Simulation summary

At the hybrid DFT (HSE06) level, P substituting for As (site 3 of 3) in La2Cu3AuAs4 (C222) (1 in 12) shows an energy of substitution of -0.01 eV.
At the DFT-PBEsol level, a neutral missing P atom (v_P) (site 1 of 6) in GaAlBP3 (P3m1) (periodic cell with 48 atoms) (remark: doubtful) shows a M_tot per cell of 0.500 Bohr magnetons and a largest atomic spin magnetic moment of 0.150 Bohr magnetons.
According to hybrid DFT (HSE06), the (11-20) surface of ScCuOS (R-3m) (7.2 Å film) has a theoretical E_g^dir of 2.265 eV.
At the hybrid DFT (HSE06) level, the (110) surface plane of VIr8 (I4/mmm) (film thickness 11.4 Å) shows a theoretical E_gap of 0.00 eV.
According to DFT-PBEsol, a film, in (110) orientation, of CaPtZn3 (film thickness ca. 10 Å, Miller indices {112} in the underlying tetragonal lattice, Li substitution at the outermost Ca positions) has an average nearest-neighbor distance ⟨d_NN⟩ of 2.527 angstrom, a thickness between the outermost atoms of 7.907 angstrom and a nearest-neighbour distance from a substitution site to the rest of the slab of 2.574 angstrom.
According to DFT-PBEsol, a Ge dopant on a Sn site (Ge_Sn) in ordered Fe3Sn0.5Si0.5 (P4/mmm) (sublattice concentration 1/4) has an energy of substitution of -0.85 eV.
At the DFT-PBEsol level, the (10-10) surface plane of FeCo3 (P-3m1) (film thickness 8.5 Å) (remark: doubtful) shows an average nearest-neighbor distance ⟨d_NN⟩ of 2.394 angstrom, a film thickness measured between the outermost atomic centers of 7.144 angstrom and a shortest nearest-neighbor distance of 2.331 angstrom.
According to HSE12s, a neutral missing O atom (v_O) (next to 4 Cr) in CaTi2O4-type magnesium chromite (periodic cell with 42 atoms) (remark: not the ground state) has a theoretical maximum bandgap in the neighbourhood of the Fermi energy of 1.853 eV, a theoretical gap between the highest occupied and lowest unoccupied levels of 1.853 eV, a M_tot per cell of 36 Bohr magnetons and a largest atomic spin magnetic moment of 2.909 Bohr magnetons. When MgCr2O4 (Fd-3m) is measured, the band gap is 3.47 eV (nanostructure, UV-vis absorbance).
According to HSE06+D3(BJ), a 2D slab of manganese(II) fluorosulfate (P-3) (2-layer-thick film) has an electron effective mass m* of 0.60 m_0.
According to PET-OMat-S (machine-learned potential), ordered Sn0.25Ge0.75Se0.75Te0.25 (Cm) has a volume per atom of 26.3 Å³/atom.
At the r²SCAN+D3(BJ) level, ordered In0.375Ga0.625Se0.75S0.25 (Pm) shows a theoretical maximum bandgap in the neighbourhood of the Fermi energy of 1.180 eV and a theoretical gap between the highest occupied and lowest unoccupied levels of 1.180 eV.
According to AM05, a Sc dopant on a Zr site (Sc_Zr) in a sheet of ZrSnSe4 (sublattice concentration 1/4) has a theoretical maximum bandgap in the neighbourhood of the Fermi energy of 0.494 eV and a theoretical gap between the highest occupied and lowest unoccupied levels of 0.000 eV.
At the hybrid DFT (HSE06) level, the (11-20) surface plane of ordered Y2AgIn0.5Ga0.5 (R-3m) (film thickness 10.2 Å) (remark: doubtful: it includes the strain energy of another functional's geometry) shows a surface energy per unit area of 1.09 J/m².
According to r²SCAN+SOC, a Ge dopant on a C site (Ge_C) in LaCo3CuC (P6/mmm) (sublattice concentration 1/6) has a N(E) within ~0.4 eV of E_F of 0.790 states/eV per atom.
At the r²SCAN+D3(BJ)-ATM level, the (11-20) surface plane of Na2TaVSe4 (P-6m2) (film thickness 3.5 Å) shows a magnetic moment of 0.25 μB per atom.
At the DFT (r2SCAN) level, a Pd dopant on a Cu site (Pd_Cu) (site 2 of 5) in Ag4Cu5 (Cm) (sublattice concentration 1/20) shows a N(E) within ~0.4 eV of E_F of 0.286 states/eV per atom.